First-principles data

ordered Mg₀.₅Zn₀.₅O in Pna2₁, No. 33; r²SCAN, of the electrons alone, at long wavelengths; refr. index 1.839; birefringence magnitude 0.022
KS₃ScZn in Cmcm, No. 63; r²SCAN+rVV10; calculated VBM–CBM gap 2.4 eV
RbTaOCl4 in Pmn21; r²SCAN+rVV10; ρ_calc 4.14 g/cm^3; signed distance to the hull of all other phases (positive above) 14 meV/atom; cohesive energy (E_coh) 4.65 eV/atom
CaIn₄MgSn₂ in P4/mmm, No. 123; DFT (r2SCAN); enthalpy of formation -0.2 eV/atom
ScTi2O4 in I4/mmm; DFT (r2SCAN); site magnetic moment (max.) 0.57 Bohr magnetons; saturation magnetization 0.00 T; magnitude of the spin polarisation of the Fermi-level density of states 0.0 %; E(lowest non-FM order) − E(FM) -17.8 meV per magnetic atom
GeO₆TeZn in P312, No. 149; DFT (r2SCAN); net magnetic moment μ 0.0 Bohr magnetons per atom
Li2Th5As2O8 in I4/mmm; DFT (r2SCAN); enthalpy of formation -3.3 eV/atom
CrSSe in C2/m, No. 12; r²SCAN+rVV10; electron effective mass m* 0.46 m₀
MgMnBr4 in R-3m; r²SCAN+U+rVV10; volume 27 Å3/atom
HfSn2S6 in P-31m; r²SCAN+rVV10; largest principal effective mass of holes 3.33 m₀; separation ΔE between the top valence band and the next lower band at the hole band edge 0.35 eV; smallest splitting between the lowest and next conduction bands near the conduction band minimum 0.69 eV; minimum VB1–VB2 splitting over states near the VBM 0.26 eV
Bi₃HgZr₅ in P6₃/mcm, No. 193; DFT (PBEsol); full-QHA αV/3 at 300 K (PBEsol) 10.9 10⁻⁶/K; fraction of the positive thermal expansion canceled by negative-Grüneisen modes at 300 K (PBEsol) 0.0 %
O₆WY₂ in P2₁2₁2₁, No. 19; DFT (r2SCAN); low-frequency dielectric constant 18
O₃Rb₂Sn₂ in R3̄m, No. 166; DFT (r2SCAN); minimum direct band gap in r2SCAN (starting point of the model) 1.41 eV
KNbO₆W in P1, No. 1; r²SCAN, of the electrons alone, at long wavelengths; refr. index 2.072; birefringence magnitude 0.084
SrRh2P4 in I4/mmm; DFT (r2SCAN); net magnetic moment μ 0.0 Bohr magnetons per atom
BaGe₅ in Imma, No. 74; r²SCAN+rVV10; enthalpy of formation -0.2 eV/atom
NbRbS₂ in R3m, No. 160; r²SCAN+rVV10; enthalpy of formation -1.4 eV/atom
Br₉OP in P6₃, No. 173; r²SCAN+D4; calculated VBM–CBM gap 2.1 eV
CuKS in Pnma, No. 62, temperature: 300; Boltzmann equation in PET-MAD, on a structure that the potential relaxed and DFT didn't; ratio of coherences' conductivity κC to total lattice thermal conductivity at 300 K (Boltzmann equation, machine-learned force field) 11 %; proportion of heat-carrying phonon scattering due to 4-phonon interactions at 300 K (Peierls-Boltzmann equation, machine-learning force field) 22 %; MFP below which phonons contribute 50% of κ_lat at 300 K (ML potential, BTE) 8.1 nm
GaRe₂ in P6₃/mmc, No. 194; DFT (PBEsol); room-temperature resistivity 24 μΩ·cm
V2H in Pn-3m; DFT (r2SCAN); net magnetic moment μ 0.0 Bohr magnetons per atom
Na2SrSnS4 in I-42m; r²SCAN+rVV10; volume 25 Å3/atom [measured: Na2SrSnS4 (R3c): volume = 24.32 Å³/atom (296 K, diffraction)]
AsNaTe₂Zr₂ in R3̄m, No. 166; anisotropic Eliashberg theory in PBEsol; critical temperature within the anisotropic Migdal–Eliashberg formalism 0.6 K
K5P3S8 in P1; HSE06+D3; net magnetic moment μ 0.0 Bohr magnetons per atom